{"compound": "Zr3SiSe", "space_group": "Cmcm", "system": "+2.4% biaxial strain in the (001) plane", "method": "vdW-DF3-opt1", "V/N [A^3/atom]": 21}
{"compound": "Ba5Se4Te", "space_group": "I4/m", "method": "DFT-PBEsol", "V/N [A^3/atom]": 36}
{"compound": "TaV₃Pt₄Al₄ intermetallic", "space_group": "No. 215", "method": "BEEF-vdW", "v_t (polycrystal) [km s⁻¹]": 2.514, "θ_D from elastic constants [K]": 322.8}
{"compound": "L12 TiPd3", "space_group": "Pm-3m", "method": "DFT-HSE06", "electronic density of states near the Fermi level (within about 0.4 eV) [states/eV per atom]": 0.547, "frequency of the highest optical mode at Γ in the computed cell [cm^-1]": 255.0}
{"compound": "In3Ga3As2P4", "space_group": "Pmm2", "method": "DFT-r2SCAN", "hole effective mass (harmonic mean over directions) [m₀]": 0.176}
{"compound": "inverse Heusler Fe2CoSi", "space_group": "F-43m", "system": "+1.5% biaxial strain in the (001) plane, other dimensions held", "lab value": "unstrained Fe2CoSi (inverse Heusler Xa (Hg2CuTi type), F-43m): saturation moment per atom = 1.248 μB", "method": "DFT-PBEsol", "net magnetic moment μ [μB/atom]": 1.2}
{"compound": "ordered Zr₀.₅Ti₀.₅Zn₂", "space_group": "No. 216", "system": "+1.5% biaxial strain in the (001) plane", "method": "PET-OMat-S (machine-learned potential)", "remark": "without LO-TO splitting", "highest Γ-point phonon frequency [cm^-1]": 278}
{"compound": "SrCaPd₂Ga₂ intermetallic", "space_group": "No. 164", "method": "MACE-MPA-0 (machine-learned potential)", "lowest optical phonon frequency at Γ (imaginary shown as negative) [cm^-1]": 62.12}
{"compound": "Mg1 S2 Se3 Zn4", "space_group": "No. 160", "method": "BLYP", "formation energy from the elements [eV per atom]": -1.0}
{"compound": "1T-niobium(IV) telluride", "method": "vdW-DF-C09", "lowest optical phonon frequency at Γ (imaginary shown as negative) [cm^-1]": 113.6}
{"compound": "WRh intermetallic", "space_group": "No. 51", "system": "-1.2% biaxial strain in the (010) plane", "method": "PET-OMat-S (machine-learned potential)", "ΔE vs. the undeformed cell [meV atom⁻¹]": 7.395, "mean in-plane stress σ_∥ (positive = tensile) [GPa]": -6.657}
{"compound": "Hf2ZnIn", "space_group": "P4/mmm", "method": "DFT-r2SCAN", "a-axis lattice constant [Å]": 3.047, "lattice parameter c [Å]": 8.402, "mass per unit volume [g/cm³]": 11.44, "average nearest-neighbor distance [Å]": 2.918}
{"compound": "LiZrSe₂ (lithium zirconium selenide)", "space_group": "No. 164", "system": "-0.75% uniaxial strain along [0001]", "method": "r2SCAN+SOC", "V/N [A^3/atom]": 20}
{"compound": "TiSnPt₃Se₁₀ (titanium tin platinum selenide)", "space_group": "No. 156", "system": "at 1.5 GPa", "method": "LDA+SOC", "electronic density of states near the Fermi level (within about 0.4 eV) [states/eV per atom]": 0.291}
{"compound": "CsIrTe₂ (cesium iridium telluride)", "space_group": "No. 164", "method": "r2SCAN+D3(BJ)-ATM", "remark": "doubtful", "m_e* [m₀]": 0.37}
{"compound": "SC16 gallium(III) arsenide", "space_group": "No. 205", "system": "+1% uniaxial strain along [001]", "lab value": "unstrained GaAs (F-43m): band gap = 1.4 eV (300 K)", "method": "DFT-HSE06", "computed band gap E_g [eV]": 0.0}
{"compound": "LuTaO4", "space_group": "P2/c", "method": "HSE06+BSE", "remark": "doubtful", "exciton binding energy (lowest direct state) [eV]": 1.100, "spectral position of the lowest-energy bright exciton [eV]": 5.183, "n at 589 nm including e–h interaction": 2.180}
{"compound": "GeSi2", "space_group": "P-3m1", "system": "at 1.5 GPa", "method": "DFT-r2SCAN", "remark": "without LO-TO splitting", "highest Γ-point phonon frequency [cm^-1]": 505}
{"compound": "ordered Ta₀.₂₅Nb₀.₇₅N", "space_group": "No. 8", "method": "DFT-PBEsol", "V/N [A^3/atom]": 11}
{"compound": "ordered In₀.₅Ga₀.₅O", "space_group": "No. 15", "method": "DFT-PBEsol", "formation energy from the elements [eV per atom]": -1.3}
{"compound": "Mg6Ga2N", "space_group": "Fm-3m", "method": "rev-vdW-DF2", "V/N [A^3/atom]": 18}
{"compound": "C1 Ge2 Mo2 Sr1", "space_group": "No. 123", "method": "r2SCAN+SOC", "electronic density of states near the Fermi level (within about 0.4 eV) [states/eV per atom]": 0.447}
{"compound": "Hf3TiO8", "space_group": "C2/m", "method": "DFT-r2SCAN", "static relative permittivity": 72}
{"compound": "CoMn intermetallic", "space_group": "No. 221", "method": "DFT-HSE06", "electronic density of states near the Fermi level (within about 0.2 eV) [states/eV per atom]": 0.824, "spin polarization around the Fermi energy [%]": -70.57, "highest spin moment of any atom [μB]": 4.018}